1. Tm₂InTe [Cmcm]: r2SCAN (remark: 4f moments left out) net spin moment 0.0 μ_B/atom
2. 8-MnP₄ [C2/c], niobium on the manganese site: r2SCAN, against HSE06's band edges acceptor level above the VBM 1.28 eV, energy separation between the deepest defect level and the nearest band edge 0.37 eV, defect luminescence band maximum 1.17 eV, classical capture barrier 3.20 eV
3. MgZrBi [P4/nmm]: r2SCAN net spin moment 0.0 μ_B/atom
4. SrGa₂O₄ [Pnma]: HSE06 calculated band gap Eg 4.6 eV [measured: SrGa2O4 (phase not stated): optical gap = 4.7 eV (optical absorption)]
5. Mg3ZnS4 [P-43m]: G0W0 with spin-orbit coupling calculated band gap Eg 4.9 eV
6. Ca₃PbSe₄ [Pmmm]: r2SCAN+rVV10 volume per atom 27 A^3/atom
7. Y4PtS2 [Cmcm]: r2SCAN bulk modulus B0 82 GPa
8. Hf₂Ga [I4/mcm]: r2SCAN+rVV10 volume per atom 19 A^3/atom [measured: volume = 19.74 Å³/atom (diffraction)]
9. Sr₃Sn₂O₇ [Cmcm]: r2SCAN+rVV10 volume per atom 14 A^3/atom [measured: volume = 14.12 Å³/atom (diffraction)]
10. orthorhombic YFeO3 [Pnma], (121) surface: r2SCAN+U surface energy per unit area 1.3 J/m2
11. Tm₂Mn₂Co₁₅ [R-3m]: r2SCAN crystallographic density Dx 9.19 g/cm³, energy above the lowest-energy combination of other phases 7 meV atom⁻¹, N(EF) 0.59 per eV per atom
12. GdMnAl₄ [Pmma]: r2SCAN crystallographic density Dx 4.97 g/cm³, energy above the lowest-energy combination of other phases 58 meV atom⁻¹, atomization energy per atom 3.97 eV per atom, N(EF) 0.34 per eV per atom
13. SrCu₄Sn₂(310) [I4/mcm]: r2SCAN ΔE_ads of undissociated CH₄ at the r²SCAN level -0.24 eV
14. Ni₆Si₂B(11-21) [P-62m]: the study of a molecule's splitting in DFT (r2SCAN, on a path from the gas that only a learned potential relaxed) (remark: on the NiB side of (11−21)) ΔE‡_diss from H₂S(g) (r²SCAN) 0.00 eV
15. Heusler alloy Ru₂TiGe(311): r2SCAN work function φ 3.6 eV
16. Pa₃Pd₇P₄(001) [C2/m]: r2SCAN surface energy per unit area 1.3 J/m2
17. Ca₃Ni₂In₃ [C2/m]: r2SCAN net spin moment 0.0 μ_B/atom
18. ZrTaSi(112) [Pnma]: r2SCAN surface energy per unit area 2.5 J/m2
19. Be₁₅Ge₁₆AsP₃₂ [P-4]: r2SCAN formation energy per atom -0.3 eV per atom
20. Nd₂MnN₃ [Immm]: r2SCAN volume per atom 14 A^3/atom
21. BaB₂S₄(010) [Cc]: r2SCAN+rVV10 surface energy per unit area 0.3 J/m2
22. Mg2Pd21P6 [Fm-3m]: r2SCAN net spin moment 0.0 μ_B/atom
23. K₃PdHg₂ [Pnma]: r2SCAN bulk modulus B0 13 GPa
24. CaAg₁₆Cd₇Si₈S₃₂(20-1) [Cm]: r2SCAN surface energy per unit area 0.5 J/m2